Calculated properties

cubic Ru3Ge4As3 (Im-3m, no. 229); HSE06 hybrid DFT; calculated Eg (direct): 1.04 eV
monoclinic Ca9Bi2Te6 (P2_1/c, no. 14); HSE06 hybrid DFT; calculated Eg (direct): 1.62 eV
orthorhombic ordered Hg0.5Cd0.25Zn0.25S (P222_1, no. 17); r2SCAN meta-GGA; calculated Eg (direct): 0.50 eV
trigonal Ca2MnZr3O9 (P-3, no. 147); HSE06 hybrid DFT; calculated Eg (direct): 4.90 eV
triclinic PbSc4Hf2O12 (P-1, no. 2); r2SCAN meta-GGA; calculated Eg (direct): 3.38 eV
orthorhombic perovskite strontium hafnate (Pnma, no. 62); HSE06 hybrid DFT; calculated Eg (direct): 5.86 eV; bandgap calculated with spin–orbit coupling (SOC): 5.76 eV [experiment: SrHfO3 (Pnma): band gap = 6.1 eV (film, spectroscopic ellipsometry)]
tetragonal palladium(II) selenide (PdSe) (P4_2/m, no. 84); HSE06 hybrid DFT; calculated Eg (direct): 0.69 eV; bandgap calculated with spin–orbit coupling (SOC): 0.28 eV [experiment: band gap = 0.2 eV (thermal gap)]
triclinic Li3SrSiO3N (P-1, no. 2); HSE06 hybrid DFT; calculated Eg (direct): 4.83 eV
trigonal Sr9O8S (P-3m1, no. 164); HSE06 hybrid DFT; calculated Eg (direct): 3.54 eV; bandgap calculated with spin–orbit coupling (SOC): 2.98 eV
orthorhombic ScClF2 (Pmmn, no. 59); HSE06+D3; calculated Eg (direct): 5.96 eV; mass density: 2.80 g/cm³; decomposition energy (negative if stable): 41 meV per atom
orthorhombic lanthanum(III) selenide (La2Se3) (Pnma, no. 62); HSE06 hybrid DFT; calculated Eg (direct): 1.30 eV; bandgap calculated with spin–orbit coupling (SOC): 1.15 eV [experiment: La2Se3 (I-43d): band gap = 2.3 eV]
cubic Sc3AsSe3 (I4_132, no. 214); HSE06 hybrid DFT; calculated Eg (direct): 0.55 eV; bandgap calculated with spin–orbit coupling (SOC): 0.40 eV
orthorhombic KBaCuSnSe4 (I222, no. 23); HSE06 hybrid DFT; calculated Eg (direct): 2.05 eV; bandgap calculated with spin–orbit coupling (SOC): 1.88 eV
cubic ThNp3O8 (Pm-3m, no. 221); HSE06 hybrid DFT; calculated Eg (direct): 3.10 eV
MgTe (Fm-3m); HSE06 hybrid DFT; calculated Eg (direct): 3.08 eV; bandgap calculated with spin–orbit coupling (SOC): 0.77 eV; mass density: 4.83 g/cm³; decomposition energy (negative if stable): 70 meV per atom [experiment: MgTe (wurtzite, P63mc): density = 3.85 g/cm³; MgTe (zincblende, F-43m): band gap = 3.4 eV (direct, low temperature)]
Ba3H2Si2O6 (P3); HSE06 hybrid DFT; calculated Eg (direct): 5.21 eV
monoclinic Cs4Li3MgBiTe3 (C2/m, no. 12); HSE06+D3; calculated Eg (direct): 2.13 eV; bandgap calculated with spin–orbit coupling (SOC): 1.64 eV; mass density: 4.90 g/cm³; decomposition energy (negative if stable): 22 meV per atom
cubic Na6SrBr8 (Fm-3m, no. 225); HSE06 hybrid DFT; calculated Eg (direct): 5.50 eV
BiGaF8 (C2/m); HSE06+D3; calculated Eg (direct): 3.81 eV; bandgap calculated with spin–orbit coupling (SOC): 3.85 eV; mass density: 5.17 g/cm³; decomposition energy (negative if stable): 87 meV per atom
RbTaTeO6 (P-31c); HSE06 hybrid DFT; calculated Eg (direct): 4.17 eV; mass density: 5.29 g/cm³; decomposition energy (negative if stable): 70 meV per atom
monoclinic Rb3Sc3PoSe5 (Cm, no. 8); HSE06 hybrid DFT; calculated Eg (direct): 2.69 eV; bandgap calculated with spin–orbit coupling (SOC): 1.68 eV
trigonal Zn6Ga10Ge9N26 (P3, no. 143); HSE06 hybrid DFT; calculated Eg (direct): 2.94 eV
Ag2SiS3 (P21/c); HSE06 hybrid DFT; calculated Eg (direct): 2.69 eV; bandgap calculated with spin–orbit coupling (SOC): 2.52 eV; mass density: 4.25 g/cm³; decomposition energy (negative if stable): -1 meV per atom [experiment: density = 4.3988 g/cm³ (monoclinic, calculated from X-ray cell)]
RePTe (Pmn21); r2SCANh; calculated Eg (direct): 0.42 eV; mass density: 10.29 g/cm³